We ran an estimate of Ce³⁺'s light (r2SCAN+U ΔSCF and a learned potential's force constants) on tetragonal Mg3 N4 Si1 Sr1 (I4_1/a, #88) and found that its estimated Stokes shift of the Ce³⁺ emission is 0.23 eV and its est. emission FWHM per band (Ce³⁺ doublet, 300 K) is 188 meV.
When Sr2YSbO6 (P21/c) is calculated with an estimate of Ce³⁺'s light (r2SCAN+U ΔSCF and a learned potential's force constants), the estimated Stokes shift of the Ce³⁺ emission is 0.31 eV and the est. emission FWHM per band (Ce³⁺ doublet, 300 K) is 263 meV.
When tetragonal Ba4 O10 Zr3 (I4/mmm, #139) is calculated with an estimate of Ce³⁺'s light (r2SCAN+U ΔSCF and a learned potential's force constants), the estimated Stokes shift of the Ce³⁺ emission is 0.37 eV and the est. emission FWHM per band (Ce³⁺ doublet, 300 K) is 249 meV.
We ran an estimate of Ce³⁺'s light (r2SCAN+U ΔSCF and a learned potential's force constants) on Ba4HfO6 (R-3c) and found that its estimated Stokes shift of the Ce³⁺ emission is 0.36 eV and its est. emission FWHM per band (Ce³⁺ doublet, 300 K) is 246 meV.
When monoclinic Rb2KYF6 is calculated with an estimate of Ce³⁺'s light (r2SCAN+U ΔSCF and a learned potential's force constants), the estimated Stokes shift of the Ce³⁺ emission is 0.42 eV and the est. emission FWHM per band (Ce³⁺ doublet, 300 K) is 256 meV.
When orthorhombic Ga1 La1 O5 Sr2 (Fmmm, #69) is calculated with an estimate of Ce³⁺'s light (r2SCAN+U ΔSCF and a learned potential's force constants), the estimated Stokes shift of the Ce³⁺ emission is 0.52 eV and the est. emission FWHM per band (Ce³⁺ doublet, 300 K) is 292 meV.
We ran an estimate of Ce³⁺'s light (PBEsol ΔSCF and a learned potential's force constants) on monoclinic Ga2 N4 Sr3 (C2/c, #15) and found that its estimated Stokes shift of the Ce³⁺ emission is 0.20 eV and its est. emission FWHM per band (Ce³⁺ doublet, 300 K) is 184 meV.
When calcite LuBO3 (R-3c, #167) is calculated with an estimate of Ce³⁺'s light (PBEsol ΔSCF and a learned potential's force constants), the estimated Stokes shift of the Ce³⁺ emission is 0.13 eV and the est. emission FWHM per band (Ce³⁺ doublet, 300 K) is 159 meV.
We ran an estimate of Ce³⁺'s light (r2SCAN+U ΔSCF and a learned potential's force constants) on orthorhombic Al1 Ge1 O5 Y1 (Pbam, #55) and found that its estimated Stokes shift of the Ce³⁺ emission is 0.25 eV and its est. emission FWHM per band (Ce³⁺ doublet, 300 K) is 216 meV.
We ran an estimate of Ce³⁺'s light (r2SCAN+U ΔSCF and a learned potential's force constants) on Ba5Ga4Se10 (Fmm2) and found that its estimated Stokes shift of the Ce³⁺ emission is 0.15 eV and its est. emission FWHM per band (Ce³⁺ doublet, 300 K) is 147 meV.
We ran an estimate of Ce³⁺'s light (PBEsol ΔSCF and a learned potential's force constants) on orthorhombic Gd2 O1 Se2 (Pnma, #62) and found that its estimated Stokes shift of the Ce³⁺ emission is 0.32 eV and its est. emission FWHM per band (Ce³⁺ doublet, 300 K) is 220 meV.
We ran an estimate of Ce³⁺'s light (PBEsol ΔSCF and a learned potential's force constants) on Gd3Sc5O12 (Ia-3d) and found that its estimated Stokes shift of the Ce³⁺ emission is 0.22 eV and its est. emission FWHM per band (Ce³⁺ doublet, 300 K) is 198 meV.